Formula	Symmetry	System	observed	Theory	Cell volume per atom [Å3/atom]
SnGe5Si2	P3m1	P3m1 order with 20% unlike pairs	-	PBEsol	23.4
R8 Si	R-3	-0.5% uniaxial strain along [0001]	unstrained Si (Fd-3m): volume 20.02 Å³/atom (diffraction)	Stillinger-Weber (force field)	18.0